Simulation summary

NbFe2In (Fm-3m), (110) plane strained biaxially by +2%, remaining dimensions unchanged | MACE-MPA-0 (machine-learned potential) (remark: without LO-TO splitting) | highest zone-center phonon 186 cm⁻¹
Ta3NbRe2 (P4/mmm) | PBEsol (remark: without LO-TO splitting) | highest zone-center phonon 237 cm⁻¹
CaGeI4 (C2/m) | LDA (remark: without LO-TO splitting) | highest zone-center phonon 218 cm⁻¹
AgHSe (Aem2), biaxially strained by +1% in the (100) plane | r2SCAN+D3(BJ) (remark: without LO-TO splitting) | highest zone-center phonon 2352 cm⁻¹
KAlGeO4 (I-4), on the lattice of KAlSiO4 | SevenNet-0+D3(BJ) (machine-learned potential) (remark: without LO-TO splitting) | highest zone-center phonon 892 cm⁻¹
TiNi2 (Fd-3m), -0.8% [001] uniaxial strain | EAM (force field) (remark: without LO-TO splitting) | highest zone-center phonon 406 cm⁻¹
Fr2Cs3RbH6 (Cm) | r2SCAN (remark: without LO-TO splitting) | highest zone-center phonon 715 cm⁻¹
Ca2YS3 (P-3m1) | optB88-vdW (remark: without LO-TO splitting) | highest zone-center phonon 306 cm⁻¹
ordered Al0.8Ga0.2As (Imm2) | PBEsol (remark: without LO-TO splitting) | highest zone-center phonon 361 cm⁻¹
Sr2ZnPAs (Cmc2_1) | r2SCAN (remark: without LO-TO splitting) | highest zone-center phonon 261 cm⁻¹
B4P3Sb (P3m1), -0.5% uniaxial strain along [1-100] | PET-OMat-S (machine-learned potential) (remark: without LO-TO splitting) | highest zone-center phonon 756 cm⁻¹
Ta3WCo2 (Fmm2), +1.5% biaxial strain in the (001) plane, other dimensions held | EAM (force field) (remark: without LO-TO splitting) | highest zone-center phonon 295 cm⁻¹
Zr2MoWGe4Si4 (C222) | PET-OMat-S (machine-learned potential) (remark: without LO-TO splitting) | highest zone-center phonon 391 cm⁻¹
Ta3AuZn2 (P4/mmm) | r2SCAN (remark: without LO-TO splitting) | highest zone-center phonon 234 cm⁻¹
NaAgCdSnO4 (I-4) | PBEsol (remark: without LO-TO splitting) | highest zone-center phonon 618 cm⁻¹
SrLaPd2As2 (P-3m1) | PBEsol (remark: without LO-TO splitting) | highest zone-center phonon 219 cm⁻¹
BaMgInSn2 (I-4m2) | PBEsol (remark: without LO-TO splitting) | highest zone-center phonon 199 cm⁻¹
YAgZnAl2 (I4mm) | PBEsol (remark: without LO-TO splitting) | highest zone-center phonon 298 cm⁻¹
W2IrPt (Cmmm) | PET-OMAD-S (machine-learned potential) (remark: without LO-TO splitting) | highest zone-center phonon 187 cm⁻¹
BeHg4S4Te (R3m) | PET-OMAD-S (machine-learned potential) (remark: without LO-TO splitting) | highest zone-center phonon 591 cm⁻¹
Sn2Zn2Se3Te (C2) | MACE-MPA-0 (machine-learned potential) (remark: doubtful: it relaxed to a cell whose proportions differ from the given one's by over 8%; without LO-TO splitting) | highest zone-center phonon 189 cm⁻¹
Rb2InGaS4 (P2/m) | PBEsol (remark: without LO-TO splitting) | highest zone-center phonon 296 cm⁻¹
Mg6RhAg (I4/mmm) | PET-OMat-S (machine-learned potential) (remark: without LO-TO splitting) | highest zone-center phonon 261 cm⁻¹
AgH4MoNS4 (I-4) | HSE06+D3 (remark: without LO-TO splitting) | highest zone-center phonon 3410 cm⁻¹
Sn3Ge4C (P3m1), +2% [0001] uniaxial strain | GFN1-xTB (tight binding) (remark: without LO-TO splitting) | highest zone-center phonon 665 cm⁻¹
Na2POF5 (Imm2) | SevenNet-0 (machine-learned potential) (remark: without LO-TO splitting) | highest zone-center phonon 1069 cm⁻¹
CeSnO4 (P4/mmm), -4.5% biaxial strain in the (001) plane | rVV10+U+SOC (remark: without LO-TO splitting) | highest zone-center phonon 610 cm⁻¹
rutile SnO2, biaxially strained by -0.75% in the (100) plane | r2SCAN (remark: without LO-TO splitting) | highest zone-center phonon 770 cm⁻¹; vs experiment: unstrained SnO2 (P42/mnm): highest zone-centre phonon = 781 cm⁻¹ (Raman)
CdSnAsSb (R3m), +1.5% uniaxial strain along [0001] | PBEsol (remark: without LO-TO splitting) | highest zone-center phonon 218 cm⁻¹
FeSi-type RuSi (P2_13), (111) plane strained biaxially by -3%, remaining dimensions unchanged | PET-MAD-S 1.6 (machine-learned potential) (remark: without LO-TO splitting) | highest zone-center phonon 440 cm⁻¹
NiAu (P4/nmm) | PBEsol (remark: without LO-TO splitting) | highest zone-center phonon 241 cm⁻¹
Pb2SnMgSe4 (Pm) | MACE-MPA-0 (machine-learned potential) (remark: without LO-TO splitting) | highest zone-center phonon 267 cm⁻¹